Compound; Symmetry; Case; measured; Functional; Result
3R-MoS2; R3m; sheet, 4 layers; -; vdW-DF2; electron effective mass m* 0.51 m_0
ordered W0.5Mo0.5S2; Cm, No. 8; ultrathin sheet, 2-layer slab; bulk W0.5Mo0.5S2 (alloy, P63/mmc): smallest direct gap = 1.85 eV (photoluminescence); PBE+D3(BJ); calculated direct gap Eg,dir 1.542 eV
ordered Mg0.5Zn0.5O; P3m1, No. 156; -; -; r²SCAN; compression modulus 137 GPa
Al4W; I4/m, No. 87; -; -; PBE; DOS near EF (about ±0.4 eV) 0.459 states/eV per atom